Simulation summary

| compound | space group | case | experiment | method | theoretical E_g [eV] |
|---|---|---|---|---|---|
| hexagonal Pd2AuZn6 | P-62m | - | - | DFT-HSE06 | 0.00 |
| monoclinic CsPdBr3 | C2/m | +3% biaxial strain parallel to (100) | - | M06-SX | 3.16 |
| ScGe2 | Cmcm | - | band gap = 0 eV (a metal, no gap) | HSE12s | 0.00 |
| orthorhombic Hf3Ni6Zn2Ga | Immm | - | - | DFT-HSE06 | 0.00 |
| orthorhombic Sc3SiTeSe | Imm2 | - | - | DFT-HSE06 | 0.00 |
| bct silicon | I4/mmm | P = 6 GPa | Si (diamond structure, Fd-3m) at ambient pressure: band gap = 1.12 eV | r2SCAN0 | 1.26 |
| trigonal InB5P4As2 | P3m1 | - | - | optB88-vdW | 0.00 |
| monoclinic sodium antimonite | C2/c | - | - | optB88-vdW | 1.44 |
| MgScZnNi | F-43m | - | - | DFT-HSE06 | 0.00 |
| triclinic K6B2AsP3 | P1 | - | - | mBJ | 2.70 |
| orthorhombic Y2PdGe | Amm2 | - | - | r2SCAN-L | 0.00 |
| trigonal In4Ga2P3As3 | P3m1 | P = 4 GPa | - | PBE0 | 1.74 |